formula & space group & system & functional & remark & result & expt. \\
\hline
ordered Ga$_{0.75}$Al$_{0.25}$Sb & Amm2 & uniaxial strain ∥ [001]: -1.2% & r²SCAN & without LO-TO splitting & top zone-centre optical mode 325 cm-1 & - \\
Sr$_{2}$PdCu & R3m & - & HSE & - & density of electronic states g(E) within roughly 0.2 eV on either side of the Fermi level 0.595 states/eV per atom; avg. Fermi velocity v$_{F}$ 5.192 10⁵ m/s & - \\
Cr3Si & Pm-3n & -1.2% biaxial strain in the (001) plane & r²SCAN & - & frequency of the lowest Γ-point optical mode (negative values denote imaginary frequencies) 224.9 cm-1 & - \\
D022 TaNi$_{3}$ & I4/mmm & ε$_{biax}$ = +1.2% in the (100) plane & r²SCAN+SOC & - & atomic volume 12.1 Å3/atom & unstrained TaNi3 (I4/mmm): volume 12.26 Å³/atom (diffraction) \\
ThCdNAs & R-3m & -0.75% uniaxial strain along [11-20] & HSE & - & lattice parameter c 33.00 angstrom; crystallographic density D$_{x}$ 8.668 g/cm^3; average nearest-neighbor distance 2.446 angstrom; shortest bond length from Th to its first coordination sphere 2.284 angstrom; longest Th bond length in the first coordination shell 2.477 angstrom; mean lateral strain ε$_{lat}$ 0.219 % & - \\
RbMgH2F & P4/mmm & - & HSE & - & atomic volume 13.8 Å3/atom & - \\
KIrS$_{2}$ & P-3m1 & - & LDA (VWN) & - & electron band mass 0.41 m₀ & - \\
Mn$_{5}$Si & Cmmm & - & r²SCAN & doubtful: it includes the strain energy of another functional's geometry & ΔE$_{f}$ 0.06 eV/atom & - \\
LuZnGa$_{5}$ & P4/mmm & - & GGA-PBEsol & - & ΔE$_{f}$ -0.24 eV/atom & - \\
Ag$_{2}$ZnSiS$_{3}$Se & Cm & - & GGA-PBEsol & - & computed smallest direct gap 0.960 eV & - \\
CrS & P6$_{3}$/mmc & using the CrSe cell parameters & BEEF-vdW & - & computed energy gap 0.00 eV & - \\
Li$_{3}$H$_{3}$I$_{2}$ClBr$_{3}$ & Cm & - & r²SCAN & without LO-TO splitting & top zone-centre optical mode 2746 cm-1 & - \\
Si$_{5}$C & Imm2 & at 1.5 gigapascals & HSE12s & - & atomic volume 16.0 Å3/atom & - \\
Nb10CoRh & C2/m & - & SevenNet-l3i5 (machine-learned potential) & - & atomic volume 17.5 Å3/atom & - \\
L12 TiIr$_{3}$ & - & - & MS-PBEl & - & density of electronic states g(E) within roughly 0.4 eV on either side of the Fermi level 0.693 states/eV per atom & - \\
Cs3NaAu2AsP & Pm & - & DFT-LDA & - & computed energy gap 0.21 eV & - \\
ordered Sn$_{0.6}$Ge$_{0.4}$ & Imm2 & at 1 gigapascals & AM05 & - & density of electronic states g(E) within roughly 0.2 eV on either side of the Fermi level 0.091 states/eV per atom & - \\
Na$_{2}$Ag$_{2}$Br$_{3}$I & C2 & - & GGA-PBEsol & - & K$_{0}$ 18 GPa & - \\
Cu$_{8}$Co & I4/mmm & - & GGA-PBEsol & - & atomic volume 11.2 Å3/atom & - \\
K$_{2}$Ca$_{2}$PAs & P4mm & - & r²SCAN & - & electron band mass 0.29 m₀ & - \\
SiCO$_{4}$ & P1 & - & DFT-LDA & doubtful & m$_{h}$* (harmonic average over directions) 3.935 m₀ & - \\
AuAl & P-6m2 & - & GW (G₀W₀@PBEsol) & - & density of electronic states g(E) within roughly 0.2 eV on either side of the Fermi level 0.286 states/eV per atom; avg. Fermi velocity v$_{F}$ 11.54 10⁵ m/s & - \\
TaRhAu$_{2}$ & P4/mmm & - & GGA-PBEsol & - & K$_{0}$ 230 GPa & - \\
Fr$_{2}$MoCuI$_{6}$ & Fm-3m & at 1.5 gigapascals & r²SCAN+rVV10 & not the ground state & highest spin magnetic moment among all atomic sites 2.524 μB & - \\
NaIrSe$_{2}$ & P-3m1 & - & GGA-PBEsol & - & elastic stiffness constant C$_{13}$ 36.99 GPa; elastic stiffness constant C$_{33}$ 72.13 GPa; elastic stiffness constant C$_{44}$ 24.88 GPa; Hill-averaged Poisson ratio 0.276; longitudinal wave velocity of the polycrystalline aggregate 3.772 km s⁻¹; transverse acoustic velocity v$_{T}$ in polycrystalline form 2.097 km s⁻¹ & - \\
rutile IrO$_{2}$ & - & uniaxial strain ∥ [100]: -2% & GGA-PBEsol & - & atomic volume 10.5 Å3/atom & unstrained IrO2 (P42/mnm): volume 10.68 Å³/atom (diffraction) \\
Co2C & Pnnm & -2.4% uniaxial strain along [100] & MACE-MPA-0 (machine-learned potential) & - & elastic strain energy 2.635 meV atom⁻¹; uniaxial stress (tension positive) -3.894 GPa & - \\
Ca2C3 & C2/m & - & GGA-PBEsol & - & K$_{0}$ 86 GPa & bulk modulus 84 GPa (monoclinic C2/m, synchrotron powder XRD on decompression) \\
ScAuGaAl$_{4}$ & P4/mmm & - & GGA-PBEsol & - & ΔE$_{f}$ -0.35 eV/atom & - \\
Ca$_{3}$PbSe$_{4}$ & Pmmm & - & HSE & - & computed energy gap 2.44 eV & - \\
KAsS$_{2}$ & P-3m1 & - & M11-L & - & m$_{h}$* (harmonic average over directions) 0.961 m₀; median energy of optical transitions 3.599 eV & - \\
TiO$_{2}$-II & - & uniaxial strain ∥ [010]: +2.4% & HISS & - & computed energy gap 4.90 eV & TiO2 (Pbcn): band gap 3.18 eV (powder, nanostructure, valence-loss EELS and UV-VIS diffuse reflectance) \\